Calculated properties

Crystal, Space group, Case, Theory, V/N [Å3/atom], experimental value
CoNi3Si8, Imma, -, SevenNet-l3i5 (machine-learned potential), 13, -
HfGeW₂O₁₀, Pmm2, -, PBEsol, 13, -
K2NaAlF6, Fm-3m, +1% biaxial strain in the (110) plane, PBEsol, 14, unstrained K2NaAlF6 (Fm-3m): volume = 13.36 Å³/atom (diffraction)
TiSi₃C₄, P3m1, -3% uniaxial strain along [11-20], LDA, 11, -
CuTaO₃, R-3c, -, PBE, 11, -
TaNbSiGe, Pmm2, -, PET-OMAD-S (machine-learned potential), 16, -
trigonal BaSi₂, P-3m1, -3% biaxial strain in the (0001) plane, PBE, 25, unstrained BaSi2 (P-3m1): volume = 25.20 Å³/atom (diffraction)
W₆PtAl, Pm-3, -, PET-OMAD-S (machine-learned potential), 15, -